DFT results

[PBE0@PBE] tetragonal Zr2GeSiO8 (P-4m2), (100) in-plane biaxial strain of +3%, no out-of-plane cell relaxation: calculated minimum direct band gap = 6.956 eV
[HSE06@PBE] CdHgZn2S4 (P3m1), +2% biaxial strain in the (0001) plane, other dimensions held: calculated minimum direct band gap = 1.597 eV
[GGA-PBEsol] ringwoodite (magnesium orthosilicate), under uniaxial strain of -0.8% in the [110] direction: calculated minimum direct band gap = 4.963 eV [experimental value: unstrained Mg2SiO4 (forsterite, Pnma): band gap = 7.8 eV]
[GGA-PBE] orthorhombic tetraindium triselenide (Pnnm), +3.6% (001) biaxial strain (remark: doubtful: the gap is so narrow that the bands may be crossed or inverted): calculated minimum direct band gap = 0.124 eV [experimental value: unstrained In4Se3 (orthorhombic, Pnnm): band gap = 0.64 eV (direct)]
[HSE06 hybrid DFT] tetragonal NaLaHf2O6 (P4/mmm): calculated minimum direct band gap = 5.296 eV
[r2SCAN meta-GGA] orthorhombic Ga2YN3 (Immm), using the Sc2YN3 cell parameters: calculated minimum direct band gap = 0.445 eV
[revPBE] rhombohedral LuGa2AlO6 (R3): calculated minimum direct band gap = 3.174 eV
[GGA-PBEsol] Tl3AsSe3 (R3m): calculated minimum direct band gap = 0.285 eV [experimental value: band gap = 1.3 eV]
[GGA-PBEsol] Cd2ZnTe3 (Cmc21), +2% biaxial strain in the (010) plane: calculated minimum direct band gap = 0.638 eV
[GGA-PBE] Ga2PAs (P-4m2), +0.75% shear strain between [110] and [001]: calculated minimum direct band gap = 0.788 eV [experimental value: GaP0.5As0.5 (alloy, F-43m): smallest direct gap = 2.04 eV (polycrystal, 1e+17 carriers per cm³, 300 K, electroreflectance)]
[HSE06@PBE] Mg8S7Se (P3m1), -1% uniaxial strain along [0001]: calculated minimum direct band gap = 3.794 eV
[PBE0] α-vanadium pentoxide (Pmmn): calculated minimum direct band gap = 4.410 eV [experimental value: smallest direct gap = 2.3 eV (powder, diffuse reflectance)]
[RPBE] CdGeSi2O7 (C2): calculated minimum direct band gap = 3.346 eV
[HSEsol] monoclinic Ag2In2GeS6 (Cc), sheared by +3.38% between the [010] and [001] axes: calculated minimum direct band gap = 1.836 eV [experimental value: unstrained Ag2In2GeS6 (Cc): optical gap = 2.0 eV (single crystal, 200 K)]
[B3LYP] rhombohedral Bi2AlGaO6 (R3): calculated minimum direct band gap = 4.843 eV
[HSE06@PBE] trigonal Ga4SeS3 (P3m1), +0.8% (0001) biaxial strain: calculated minimum direct band gap = 1.949 eV